We ran r²SCAN on the (100) SrRh2O4 surface in Pnma and found that its specific surface energy is 1.33 J/m^2.
When tetragonal TlS in I4/mcm is calculated with r²SCAN+rVV10, the calculated band-gap energy is 0.60 eV. Experiment gives it a band gap of 0.9 eV.
When SrMg2Al2N4 in P4/m is calculated with r²SCAN, the theoretical density is 3.69 g/cm³, the ΔE vs. competing phases is -40 meV per atom and the atomisation energy per atom is 4.78 eV per atom.
We ran r²SCAN on Ba3Si6O9N4 in P3 and found that its theoretical density is 4.18 g/cm³, its ΔE vs. competing phases is -14 meV per atom and its atomisation energy per atom is 6.22 eV per atom.
When KMg6AlGe3O13(OH)F in P1 is calculated with r²SCAN, the average volume per atom is 11.8 Å³ per atom.
When UCo2B2 in I4/mmm is calculated with r²SCAN, the bulk modulus is 148 GPa.
When Pd2Cd3 in P4_132 is calculated with r²SCAN+rVV10, the formation energy is -0.31 eV per atom.
We ran r²SCAN on Rh2TiSn in Pmma and found that its theoretical density is 9.66 g/cm³, its atomisation energy per atom is 5.32 eV per atom and its electronic density of states at the Fermi level N(EF) is 0.542 per eV per atom.
We ran r²SCAN+rVV10 on CsCr6Ge5Te18 in P-3m1 and found that its average volume per atom is 33.4 Å³ per atom.
When barium hexafluorophosphate in P-4m2 is calculated with HSE06+D3, the calculated band-gap energy is 10.09 eV.
We ran r²SCAN on the (112) Ni2Cu2Zn3Sn surface in P-4m2 (remark: on (112), next to Cu, Ni and Zn) and found that its r2SCAN dissociative adsorption energy of H2 (adjacent fragments) is -0.55 eV.
We ran r²SCANh on Sc2Zr3Ir3Cu2Sn2Sb3 in R3m and found that its magnetic moment per atom is 0.00 μB per atom.
When Li2SnF6 in P-31m is calculated with r²SCAN+rVV10, the formation energy is -3.04 eV per atom.
When La2NS in R-3m is calculated with GGA-PBEsol, the elastic shear modulus is 53 GPa and the elastic modulus is 136 GPa.
When Nb5Rh5GaGe4 in I-4 is calculated with r²SCAN, the average vacancy-set energy is 2.28 eV.
When TlGaO2(OH)2 in Cm is calculated with r²SCAN+rVV10, the magnetic moment per atom is 0.00 μB per atom.
We ran r²SCAN+rVV10 on Zn2Ta2O7 in C2/m and found that its formation energy is -2.50 eV per atom.
We ran HSE on nickel orthophosphate in Cmce and found that its average volume per atom is 9.7 Å³ per atom. In experiments on Ni3(PO4)2 (P21/c), the volume is 10.65 Å³/atom (diffraction).
We ran r²SCAN on H-LaBO3 in P21/m and found that its magnetic moment per atom is 0.00 μB per atom.
We ran HSEsol on Cs16Ag7Bi8InBr48 in R-3 and found that its calculated band-gap energy is 1.46 eV.
When SrPtO3 in Pnma is calculated with r²SCAN+rVV10, the formation energy is -1.73 eV per atom.
We ran HSE on Ba12Ga3AlTe2O24 in Pm and found that its calculated band-gap energy is 4.03 eV.
When Ni3Pt6InSn2Sb6 in P-62m is calculated with r²SCAN, the formation energy is -0.46 eV per atom.
When Ca6NiGe5 in P2_1/m is calculated with GGA-PBEsol, the calculated band-gap energy is 0.00 eV.
We ran r²SCAN on HZO in P2_12_12_1 and found that its ε∞ (r2SCAN) is 4.91.
We ran r²SCAN on tetragonal scheelite bismuth orthovanadate in I4_1/a and found that its formation energy is -2.12 eV per atom.
We ran r²SCAN+rVV10 on Y8HfN8F2 in R3m and found that its theoretical density is 6.50 g/cm³, its ΔE vs. competing phases is 26 meV per atom, its atomisation energy per atom is 6.63 eV per atom and its electronic density of states at the Fermi level N(EF) is 0.15 per eV per atom.
We ran r²SCAN+rVV10 on Rb3Sc8S12 in C2/m and found that its average volume per atom is 21.4 Å³ per atom.
When LiLa2YTa2O8F4 in P-1 is calculated with HSE, the calculated band-gap energy is 5.96 eV.
We ran r²SCAN on CrCoP in P-62m and found that its highest magnetic moment on any atom is 2.67 μ_B, its net magnetization is 0.00 T, its magnitude of the spin polarisation P at the Fermi energy is 0.00 % and its energy by which FM order is favored over the best competing order is -36 meV per magnetic atom.
When Li12CH16 in I-43m is calculated with r²SCAN, the magnetic moment per atom is 0.00 μB per atom.
We ran r²SCAN+rVV10 on Mg3GeTe in Pmm2 and found that its calculated band-gap energy is 0.68 eV.